triclinic Pb3Sn3S4Se2 (P-1, triclinic), neutral S antisite on the Pb site (site 2 of 2), periodic cell with 36 atoms / HSE06 / calculated widest gap near the Fermi level 0.655 eV / calculated gap between filled and empty levels 0.655 eV
ecandrewsite (zinc metatitanate), Ti-site Ir, with 12.5% iridium / mBJ / calculated widest gap near the Fermi level 1.288 eV / calculated gap between filled and empty levels 1.016 eV; vs experiment: undoped ZnTiO3 (R-3): band gap 3.1 eV
MgCd3HgTe5 (R3m), As substituting for Te (next to 3 Cd and 1 Mg), 1 in 20 / HSE06 / calculated widest gap near the Fermi level 1.052 eV / calculated gap between filled and empty levels 0.000 eV
Cs3Ag3P2 (R-3m), Cd substituting for Ag, 1 in 12 / BEEF-vdW / calculated widest gap near the Fermi level 1.485 eV / calculated gap between filled and empty levels 0.000 eV
AgNCO (P21/m), Ge substituting for N, 1 in 8 / HSE06+D3(BJ) / calculated widest gap near the Fermi level 1.635 eV / calculated gap between filled and empty levels 1.297 eV / net spin moment of the cell 1 μB / largest spin moment on one atom 0.201 μB
monoclinic Cd2Zn4S5Se (Pm, monoclinic), Cd-site In (next to 4 S), 1/4 substitution / r²SCAN / calculated widest gap near the Fermi level 1.546 eV / calculated gap between filled and empty levels 0.000 eV
cubic Rb2AgFeF6 (Fm-3m, cubic) / B1WC (remark: not the ground state) / calculated widest gap near the Fermi level 2.652 eV / calculated gap between filled and empty levels 2.652 eV / largest spin moment on one atom 4.250 μB
Ga7PAs2Sb4 (Imm2) / HSE06 / calculated widest gap near the Fermi level 0.817 eV / calculated gap between filled and empty levels 0.817 eV
orthorhombic LaInOSe2 (Aem2, orthorhombic), neutral La vacancy, periodic cell with 30 atoms / DD-r²SCANH (remark: doubtful: the moment doesn't fit the electron count, so bands are partly filled on this k-mesh) / calculated widest gap near the Fermi level 1.080 eV / calculated gap between filled and empty levels 0.000 eV / net spin moment of the cell 0.500 μB / largest spin moment on one atom 0.124 μB
Pb2SSe (P4/mmm), neutral S vacancy, 32-atom cell / HSE06 / calculated widest gap near the Fermi level 0.403 eV / calculated gap between filled and empty levels 0.403 eV; vs experiment: undoped PbS0.5Se0.5 (alloy, Fm-3m): band gap 0.33 eV (300 K)
tetragonal SrCuSF (P4/nmm, tetragonal), S-site As, 1/8 substitution / HSE06 / calculated widest gap near the Fermi level 2.127 eV / calculated gap between filled and empty levels 0.000 eV / largest spin moment on one atom 0.184 μB; vs experiment: undoped SrCuSF (P4/nmm): band gap 3.1 eV
hexagonal Bi2Si3O9 (P63/m, hexagonal), Bi-site Ir, 1/4 substitution / DD-r²SCANH / calculated widest gap near the Fermi level 5.005 eV / calculated gap between filled and empty levels 5.005 eV
orthorhombic YSc2N3 (Pmmn, orthorhombic), N-site C (next to 4 Sc and 2 Y), with 2.78% carbon / HSE06 (remark: doubtful: the run may have ended in a false, metastable or unconverged electronic or spin state) / calculated widest gap near the Fermi level 0.637 eV / calculated gap between filled and empty levels 0.000 eV / net spin moment of the cell 0.250 μB / largest spin moment on one atom 0.112 μB
tetragonal Ga2S2Te (I41md, tetragonal) / TASK / calculated widest gap near the Fermi level 3.138 eV / calculated gap between filled and empty levels 3.138 eV
B4PAsSb2 (R3m), Si substituting for As, 1 in 4 / HSE06 / calculated widest gap near the Fermi level 0.916 eV / calculated gap between filled and empty levels 0.000 eV
orthorhombic ordered AlP0.25As0.5Sb0.25 (Amm2, orthorhombic) / HSE06 / calculated widest gap near the Fermi level 1.351 eV / calculated gap between filled and empty levels 1.351 eV
CaGeO3 wollastonite (P-1), Sn substituting for Ge (site 2 of 3), 1 in 6 / r²SCAN0 / calculated widest gap near the Fermi level 6.165 eV / calculated gap between filled and empty levels 6.165 eV
rhombohedral bismuth indate (R3c, rhombohedral), In-site Ga, 1/8 substitution / HSE06 / calculated widest gap near the Fermi level 4.311 eV / calculated gap between filled and empty levels 4.311 eV
monoclinic ordered Mg0.75Zn0.25O (C2/m, monoclinic), Mg-site Al (site 3 of 3), 1/12 substitution / HSE06 / calculated widest gap near the Fermi level 3.885 eV / calculated gap between filled and empty levels 0.000 eV
monoclinic ordered Ga0.4Al0.6As (C2, monoclinic) / EV93 / calculated widest gap near the Fermi level 1.913 eV / calculated gap between filled and empty levels 1.913 eV
rhombohedral LaAlO3 (R-3c), Ni substituting for Al, 7.14% Ni / HSE06 (remark: doubtful) / calculated widest gap near the Fermi level 1.755 eV; vs experiment: undoped LaAlO3 (R-3c): band gap 5.6 eV (single crystal, optical measurement)
Zn2PN3 (Cmc21), Ge substituting for P, 1 in 6 / r²SCAN+D3(BJ)-ATM (remark: doubtful: the moment doesn't fit the electron count, so bands are partly filled on this k-mesh) / calculated widest gap near the Fermi level 2.976 eV / calculated gap between filled and empty levels 0.000 eV; vs experiment: undoped Zn2PN3 (Cmc21): band gap 3.8 eV (powder, 295 K, diffuse reflectance)
orthorhombic BaGa2B2O7 (Cmcm, orthorhombic), Ga-site Al, 1/4 substitution / HSE06 / calculated widest gap near the Fermi level 6.238 eV / calculated gap between filled and empty levels 6.238 eV
rhombohedral gallium(II) sulfide (R-3m, rhombohedral), S-site Al, 1/26 substitution / LDA / calculated widest gap near the Fermi level 0.861 eV / calculated gap between filled and empty levels 0.000 eV; vs experiment: GaS (3-layer polytype, R-3m): band gap 2.55 eV (film, room-temperature photoluminescence)